DFT results

Q: What does r²SCAN+rVV10 give for InGaAsP (No. 160)?
A: The compression modulus is 72 GPa.

Q: What does r²SCAN give for Be2GeSiAs4 (No. 82)?
A: The compression modulus is 80 GPa.

Task: estimate the r²SCAN result for Rh6Zn5Ga (Cmmm).
Answer: compression modulus 199 GPa

Task: estimate the r²SCAN+rVV10 result for ordered Sc2Se0.5S2.5 (No. 12).
Answer: compression modulus 60 GPa

Q: What does r²SCAN+rVV10 give for La5B2N6 (No. 12)?
A: The compression modulus is 139 GPa.

Task: estimate the r²SCAN result for Ni3Sn7 (No. 229).
Answer: compression modulus 84 GPa

Task: estimate the r²SCAN result for K2HgSiTe4 (No. 121).
Answer: compression modulus 19 GPa

Q: What does r²SCAN+rVV10 give for Sr5Si7 (P21/m)?
A: The compression modulus is 48 GPa.

Task: estimate the r²SCAN result for Sr5Ge3 (No. 140).
Answer: compression modulus 32 GPa

Task: estimate the r²SCAN result for Y3SnC (Pm-3m).
Answer: compression modulus 87 GPa

Q: What does r²SCAN give for Cd2Ge3O8 (No. 12)?
A: The compression modulus is 165 GPa.

Task: estimate the r²SCAN+U result for Mg2CoTa2O8 (No. 15).
Answer: compression modulus 156 GPa

Q: What does r²SCAN give for V7Pt (No. 229)?
A: The compression modulus is 219 GPa.

Q: What does r²SCAN+U+rVV10 give for CdI2-type CoO2?
A: The compression modulus is 78 GPa.

Q: What does r²SCAN give for ErMnAl (No. 74)?
A: The compression modulus is 73 GPa.

Q: What does r²SCAN give for Mg3WN4 (No. 31)?
A: The compression modulus is 130 GPa.

Task: estimate the r²SCAN result for Ag5Au3 (No. 65).
Answer: compression modulus 120 GPa

Task: estimate the r²SCAN result for Zr10Pb3Sn3 (No. 189).
Answer: compression modulus 108 GPa

Task: estimate the r²SCAN+rVV10 result for LiTlSe (P4/nmm).
Answer: compression modulus 29 GPa

Task: estimate the r²SCAN result for HoOF (R-3m).
Answer: compression modulus 157 GPa

Task: estimate the r²SCAN+rVV10 result for BiInO4 (No. 65).
Answer: compression modulus 162 GPa

Q: What does r²SCAN give for Pm5Ag3 (No. 123)?
A: The compression modulus is 52 GPa.

Task: estimate the r²SCAN+rVV10 result for rhombohedral Zn2GeO4.
Answer: compression modulus 123 GPa
Measurements on it find a bulk modulus of 117.8 GPa (powder, 295 K, synchrotron X-ray diffraction in a diamond anvil cell).

Task: estimate the r²SCAN result for Na2Zn2O3 (No. 96).
Answer: compression modulus 87 GPa